Computed values

* perovskite CaSnO₃: vdW-DF-cx mean atomic volume 12.4 Å³ per atom; vs experiment: volume = 12.42 Å³/atom (diffraction)
* ZrI₃ (Pmmn): PBE+D3 mean atomic volume 36.6 Å³ per atom; vs experiment: ZrI3 (P63/mcm): volume = 37.78 Å³/atom (diffraction)
* ZnAs (Pbca): PBE mean atomic volume 20.1 Å³ per atom; vs experiment: volume = 19.49 Å³/atom (300 K, diffraction)
* tetragonal spinel LiZnNbO₄: B3LYP mean atomic volume 11.3 Å³ per atom; vs experiment: volume = 11.09 Å³/atom (diffraction)
* c-Zr₃N₄ (I4̄3d): vdW-DF2 mean atomic volume 12.1 Å³ per atom; vs experiment: volume = 10.94 Å³/atom (diffraction)
* Cd2SiO4 (Fddd): PBE mean atomic volume 13.0 Å³ per atom
* cubic RbBH₄ (F4̄3m): optB88-vdW mean atomic volume 13.6 Å³ per atom
* BiPS₄ (Ibca): BEEF-vdW mean atomic volume 26.1 Å³ per atom; vs experiment: volume = 24.13 Å³/atom (diffraction)
* CuSe₃Br (Pmna): PBEsol, at 300 K with vibrations, on the crystal relaxed again in that mean atomic volume 25.2 Å³ per atom; vs experiment: volume = 24.80 Å³/atom (diffraction)
* CaTiSiO₅ (C2/c): revPBE+D3 mean atomic volume 11.5 Å³ per atom; vs experiment: volume = 11.49 Å³/atom (diffraction)
* pyrochlore La₂Hf₂O₇: PBEsol mean atomic volume 14.0 Å³ per atom
* CuP₂ (P2₁/c): PBEsol mean atomic volume 15.6 Å³ per atom; vs experiment: volume = 16.14 Å³/atom (diffraction)
* D024 TiPd₃ (P6₃/mmc): PBEsol mean atomic volume 14.5 Å³ per atom; vs experiment: TiPd3 (Pm-3m): volume = 13.94 Å³/atom (diffraction)
* Ba₅Ta₄O₁₅ (P3̄m1): RPBE mean atomic volume 15.2 Å³ per atom; vs experiment: volume = 14.29 Å³/atom (298 K, diffraction)
* Mn₃Sn (P6₃/mmc): RPBE mean atomic volume 15.5 Å³ per atom; vs experiment: volume = 15.77 Å³/atom (diffraction)
* NiWO4 (P2/c): PBE+U mean atomic volume 11.2 Å³ per atom; vs experiment: volume = 10.65 Å³/atom (diffraction)